Computed values

Task: estimate the PBEsol result for the neutral N interstitial in C1 Nb1 Ti1 (#156) (27-atom simulation cell).
Answer: electronic density of states near the Fermi level (within about 0.4 eV) 0.613 states/eV per atom

Task: estimate the LDA result for C3 Sc1 Zr2 (#139).
Answer: ΔH<sub>f</sub> -0.74 eV per atom

Q: What does rev-vdW-DF2 give for a sheet of r-BN (R3m) (1 layer)?
A: The computed smallest valence-to-conduction band gap at the same k-point is 4.690 eV.
Measurements on BN (hexagonal (layered), P63/mmc) find a smallest direct gap of 6.42 eV (film, 300 K, photocurrent excitation spectroscopy).

Q: What does PBE give for the (10-10) surface of wurtzite BP (P63mc) (11.0 Å film)?
A: The computed smallest valence-to-conduction band gap at the same k-point is 1.509 eV.
In the lab, BP (F-43m) shows a smallest direct gap of 4.25 eV (film, photo- and electroreflectance).

Q: What does PBEsol give for B2 TiRu (110) (#221) (d<sub>slab</sub> = 12.9 Å)?
A: The work function φ is 4.56 eV.

Task: estimate the PBEsol result for Ga incorporated on the Al sublattice in Al1 Na1 Si1 (#129) (doped at 1 in 8, biaxially strained by +0.75% in the (001) plane).
Answer: lattice constant a 4.133 Å, c-axis lattice parameter 7.274 Å, average nearest-neighbor distance at the 4-coordinate dopant site 2.575 Å and relative change in volume per atom 0.030 %

Q: What does PBE give for a neutral Ge antisite on the Sn site in Ge2 Si3 Sn1 (#156) (24-site supercell, all Δμ = 0 relative to the elemental phases) (remark: doubtful: it includes the strain energy of another functional's geometry)?
A: The defect formation enthalpy ΔH<sub>f</sub> is -0.57 eV.

Q: What does PBEsol give for the (001) surface of CoB (Pnma) (7.8 Å film)?
A: The surface energy per unit area is 3.61 J/m^2.

Q: What does PBEsol give for Ca1 Ge2 Mg1 Si2 (11-20) (#160) (d<sub>slab</sub> = 7.7 Å)?
A: The electron affinity (EA) is 3.95 eV.

Task: estimate the SevenNet-0 (machine-learned potential) result for a neutral vacant Pt site in Cr3Si-type Nb<sub>3</sub>Pt (32-atom simulation cell, Nb-rich chemical potentials).
Answer: defect formation enthalpy ΔH<sub>f</sub> 2.26 eV

Task: estimate the PET-OMat-S (machine-learned potential) result for Bi1 Ge2 Sb1 Te5 (#8).
Answer: volume per atom 33.3 Å^3/atom

Task: estimate the PBE result for C2 Si1 Zr1 (11-20) (#186) (d<sub>slab</sub> = 4.9 Å) (remark: doubtful: the cells may differ in a second way, such as a distortion that only some of them made, so their differences needn't come from the stated change).
Answer: computed electronic band gap 0.00 eV

Task: estimate the r2SCAN result for the (11-20) surface of InAlPSb (R3m) (8.5 Å film).
Answer: IP 5.31 eV

Q: What does PBEsol give for a neutral Zr vacancy in HfZr3C4 (Pm-3m) (32-atom cell, from the pure elements)?
A: The defect formation enthalpy ΔH<sub>f</sub> is 9.39 eV.

Q: What does LDA give for a film, in (110) orientation, of Fe1 Ru1 (≈8 Å thick, Ru → Ni substitution at the outermost Ru sites)?
A: The electronic density of states near the Fermi level (within about 0.2 eV) is 1.471 states/eV per atom, the spin polarization near the Fermi level is -30.97 % and the highest spin moment of any atom is 2.971 μB.

Q: What does PBEsol give for Pb1 S2 Se1 Sn2 (#63)?
A: The ΔH<sub>f</sub> is -0.48 eV per atom.